First-principles data

[HISS] TaNb2WP4 (Pmm2): density of states within about 0.2 eV of the Fermi energy = 0.318 states/eV per atom
[WC] rammelsbergite (NiAs2): density of states within about 0.2 eV of the Fermi energy = 0.394 states/eV per atom
[r2SCAN+D3(BJ)] GaB3N2Sb2 (Imm2): density of states within about 0.2 eV of the Fermi energy = 0.193 states/eV per atom
[r²SCAN] La2Ag2O5 (C2/m), (100) plane strained biaxially by -4.5%: density of states within about 0.2 eV of the Fermi energy = 0.283 states/eV per atom, E(ε) − E(0) = 44.85 meV per atom, average in-plane stress (σxx + σyy)/2 (tensile > 0) = -10.92 GPa
[rVV10] HfCu3 (Pm-3m), cell parameters taken from VCu3: density of states within about 0.2 eV of the Fermi energy = 1.023 states/eV per atom, mean magnitude of the group velocity on the Fermi surface = 3.256 10⁵ m/s
[HSEsol] BaAuSn (P63/mmc), +1.5% biaxial strain in the (11-20) plane, other dimensions held: density of states within about 0.2 eV of the Fermi energy = 0.827 states/eV per atom, E(ε) − E(0) = 3.825 meV per atom, average in-plane stress (σxx + σyy)/2 (tensile > 0) = 1.306 GPa
[HSE] TaMo4 (I4/m), (001) plane strained biaxially by +3.6%: density of states within about 0.2 eV of the Fermi energy = 0.413 states/eV per atom, E(ε) − E(0) = 67.17 meV per atom, average in-plane stress (σxx + σyy)/2 (tensile > 0) = 17.56 GPa
[GGA-PBEsol] NbNi (P4/mmm), cell parameters taken from NbPt: density of states within about 0.2 eV of the Fermi energy = 1.012 states/eV per atom, mean magnitude of the group velocity on the Fermi surface = 4.013 10⁵ m/s, max. atomic spin moment ms = 0.000 μ_B
[r²SCAN] Zr4SnC2Sb (P-6m2): density of states within about 0.2 eV of the Fermi energy = 0.479 states/eV per atom
[GGA-PBEsol] Sc3ZrCu2 (P4/mmm), +2.4% (001) biaxial strain, out-of-plane dimension fixed: density of states within about 0.2 eV of the Fermi energy = 0.923 states/eV per atom, E(ε) − E(0) = 13.12 meV per atom, average in-plane stress (σxx + σyy)/2 (tensile > 0) = 4.462 GPa
[r2SCAN+SOC] TiNb3C2N2 (I4/mmm): density of states within about 0.2 eV of the Fermi energy = 0.393 states/eV per atom
[AM05] WZr2TiN2 (Amm2): density of states within about 0.2 eV of the Fermi energy = 0.581 states/eV per atom
[GGA-PBEsol] Sr2CaAl3 (P4/mmm): density of states within about 0.2 eV of the Fermi energy = 0.581 states/eV per atom, ħω_p (directional average) = 4.756 eV, Drude ħω_p (ab-plane component) = 5.086 eV, intraband plasma frequency ωp (E ∥ c) = 4.018 eV, ⟨ρλ⟩ (orientational average) = 14.40 10⁻¹⁶ Ω m², ρλ perpendicular to the c-axis = 13.26 10⁻¹⁶ Ω m²
[TM] ScPtCd (I4mm): density of states within about 0.2 eV of the Fermi energy = 0.310 states/eV per atom, mean magnitude of the group velocity on the Fermi surface = 5.485 10⁵ m/s
[r²SCAN] RuPdInGa (Pmmm): density of states within about 0.2 eV of the Fermi energy = 0.364 states/eV per atom, mean magnitude of the group velocity on the Fermi surface = 5.589 10⁵ m/s, ħω_p (directional average) = 4.910 eV, ⟨ρλ⟩ (orientational average) = 14.42 10⁻¹⁶ Ω m²
[HSE] CaCd3Zn (I4mm): density of states within about 0.2 eV of the Fermi energy = 0.413 states/eV per atom
[GGA-PBEsol] ordered Zr1.5Ti0.5BiAs (P3m1), cell parameters taken from Zr3TiBi2P2: density of states within about 0.2 eV of the Fermi energy = 0.270 states/eV per atom
[HSE] CaMn2Bi2 (P21/m) (remark: not the ground state; doubtful: it relaxed to a cell whose proportions differ from the given one's by over 8%): density of states within about 0.2 eV of the Fermi energy = 0.196 states/eV per atom, near-EF spin polarization = -40.34 %, max. atomic spin moment ms = 4.717 μ_B; vs expt.: CaMn2Bi2 (trigonal CaAl2Si2-type, P-3m1): ordered moment = 3.85 μB (for Mn, neutron diffraction)
[WC] Zr2Ti2PbAs (I4mm), on the lattice of Zr2Ti2PbSb: density of states within about 0.2 eV of the Fermi energy = 0.916 states/eV per atom
[r2SCAN+SOC] Cu2IrMg (P4/mmm): density of states within about 0.2 eV of the Fermi energy = 0.516 states/eV per atom, mean magnitude of the group velocity on the Fermi surface = 5.015 10⁵ m/s
[MN15-L] Nb3Te2 (I4/mmm), +2% biaxial strain in the (001) plane: density of states within about 0.2 eV of the Fermi energy = 0.513 states/eV per atom
[GGA-PBEsol] Ba2RuAlO6 (Fm-3m) (remark: not the ground state): density of states within about 0.2 eV of the Fermi energy = 0.249 states/eV per atom, near-EF spin polarization = 41.67 %, max. atomic spin moment ms = 1.460 μ_B
[rSCAN] Hf2CuIn (P4/mmm): density of states within about 0.2 eV of the Fermi energy = 0.638 states/eV per atom, mean magnitude of the group velocity on the Fermi surface = 3.240 10⁵ m/s
[r²SCAN] ZrPd2P2 (P-3m1): density of states within about 0.2 eV of the Fermi energy = 0.616 states/eV per atom, ħω_p (directional average) = 5.769 eV, Drude ħω_p (ab-plane component) = 5.545 eV, intraband plasma frequency ωp (E ∥ c) = 6.192 eV, ⟨ρλ⟩ (orientational average) = 9.040 10⁻¹⁶ Ω m², ρλ perpendicular to the c-axis = 9.702 10⁻¹⁶ Ω m²
[TPSS] Hf4RhCd (P4/mmm): density of states within about 0.2 eV of the Fermi energy = 0.680 states/eV per atom
[r²SCAN] MnCo2Sn (Fm-3m), +2.25% shear strain between [110] and [001]: density of states within about 0.2 eV of the Fermi energy = 0.434 states/eV per atom, mean magnitude of the group velocity on the Fermi surface = 4.834 10⁵ m/s, near-EF spin polarization = 17.87 %, max. atomic spin moment ms = 3.460 μ_B, E(ε) − E(0) = 2.491 meV per atom, τ_shear = 2.744 GPa; vs expt.: unstrained MnCo2Sn (L2_1, Fm-3m): ordered moment = 3.6 μB (for Mn)
[GGA-PBEsol] Ru2Al3 (I4/mmm), +2.25% shear strain between [100] and [001]: density of states within about 0.2 eV of the Fermi energy = 0.280 states/eV per atom, E(ε) − E(0) = 2.588 meV per atom, τ_shear = 2.712 GPa
[HSE] ZrPd3Au2 (Cmmm), (001) plane strained biaxially by -1%: density of states within about 0.2 eV of the Fermi energy = 0.283 states/eV per atom, E(ε) − E(0) = 2.259 meV per atom, average in-plane stress (σxx + σyy)/2 (tensile > 0) = -2.247 GPa
[mBEEF] WC-type NbN, (10-10) plane strained biaxially by -3%: density of states within about 0.2 eV of the Fermi energy = 0.103 states/eV per atom, E(ε) − E(0) = 49.33 meV per atom, average in-plane stress (σxx + σyy)/2 (tensile > 0) = -25.07 GPa
[GGA-PBEsol] CaCo2SiGa (I4mm), cell parameters taken from CaCo2SiSb: density of states within about 0.2 eV of the Fermi energy = 0.570 states/eV per atom
[HSE03] CaPdGa2Pb (I4mm): density of states within about 0.2 eV of the Fermi energy = 0.256 states/eV per atom
[HSE] Sc2AlTl (Fm-3m): density of states within about 0.2 eV of the Fermi energy = 0.449 states/eV per atom, mean magnitude of the group velocity on the Fermi surface = 3.995 10⁵ m/s